Calculated properties

Calculations on V$_{2}$AlC MAX phase with PBEsol yield a lattice constant a of 2.878 angstrom and a unit-cell edge length c of 13.022 angstrom. In experiments on it, a = 2.91, c = 13.19 Å (MAX phase).

With HSEsol, we obtain for rock-salt RbI [Fm$\bar{3}$m] a lattice constant a of 7.303 angstrom. In the lab, it shows a = 7.342 Å (fcc, 298 K).

Calculations on AlB2-type NbB2 [P6/mmm] with revPBE yield a lattice constant a of 3.121 angstrom and a unit-cell edge length c of 3.337 angstrom. Experiment gives it a = 3.089, c = 3.303 Å (ε, hexagonal).

With vdW-DF2, we obtain for HgSO$_{4}$ [Pmn2$_{1}$] a lattice constant a of 6.785 angstrom, a unit-cell edge length b of 4.959 angstrom and a unit-cell edge length c of 5.018 angstrom. In the lab, it shows a = 6.572, b = 4.778, c = 4.812 Å (diffraction, on the paper's own axes).

Calculations on Cu4O3 [I41/amd] with revPBE+D3 yield a lattice constant a of 5.797 angstrom and a unit-cell edge length c of 9.929 angstrom. As measured, it has a = 5.837, c = 9.932 Å.

Calculations on CuH [P6$_{3}$mc] with rVV10 yield a lattice constant a of 2.878 angstrom and a unit-cell edge length c of 4.640 angstrom. Experiment gives it a = 2.893, c = 4.614 Å (wurtzite).

With HSE06, we obtain for kesterite Cu$_{2}$ZnSnS$_{4}$ a lattice constant a of 5.455 angstrom and a unit-cell edge length c of 10.865 angstrom. Experimentally, Cu2ZnSnS4 (I-4) has a = 5.43, c = 10.81 Å (tetragonal).

Calculations on cubic perovskite CaZrO$_{3}$ with B3LYP yield a lattice constant a of 4.132 angstrom. Measurements on it find a = 4.02 Å (diffraction).

Calculations on YNiC$_{2}$ [Amm2] with r²SCANh yield a lattice constant a of 3.607 angstrom, a unit-cell edge length b of 4.469 angstrom and a unit-cell edge length c of 5.978 angstrom. In the lab, it shows a = 3.572, b = 4.507, c = 6.032 Å (single crystal, 320 K, single-crystal X-ray diffraction, on the paper's own axes).

With revPBE, we obtain for AlI3 [P21/c] (remark: it relaxed far from the starting structure) a lattice constant a of 11.375 angstrom, a unit-cell edge length b of 8.777 angstrom, a unit-cell edge length c of 14.988 angstrom and an angle between the a and c axes of 110.73 °.

Calculations on Pb$_{5}$Ge$_{3}$O$_{11}$ [P3] with HSE06 yield a lattice constant a of 10.373 angstrom and a unit-cell edge length c of 10.827 angstrom. Experimentally, it has a = 10.19, c = 10.624 Å (ferroelectric, trigonal P3).

With rVV10, we obtain for PbVO3Cl [Pnma] a lattice constant a of 10.154 angstrom, a unit-cell edge length b of 5.325 angstrom and a unit-cell edge length c of 7.201 angstrom. Experiment gives PbVO3Cl (Pnma) a = 10.058, b = 5.289, c = 7.187 Å (single crystal, 298 K, single-crystal X-ray diffraction, on the paper's own axes).

Calculations on monoclinic As$_{2}$Te$_{3}$ with r²SCAN+rVV10 yield a lattice constant a of 14.624 angstrom, a unit-cell edge length b of 4.022 angstrom, a unit-cell edge length c of 9.994 angstrom and an angle between the a and c axes of 94.77 °. In experiments on As2Te3 (C2/m), a = 14.4 Å (300 K, on the paper's own axes).

With rVV10, we obtain for D022 VPt$_{3}$ a lattice constant a of 3.927 angstrom and a unit-cell edge length c of 8.011 angstrom. In the lab, it shows a = 3.839 Å (X-ray powder diffraction).

Calculations on corundum-type Co$_{4}$Nb$_{2}$O$_{9}$ with PBE+U yield a lattice constant a of 5.230 angstrom and a unit-cell edge length c of 14.262 angstrom. In experiments on Co4Nb2O9 (P-3c1), a = 5.169, c = 14.127 Å (powder, 295 K, X-ray diffraction).

With LAK, we obtain for 3C-SiC a lattice constant a of 4.367 angstrom. Measurements on it find a = 4.36 Å (β (cubic)).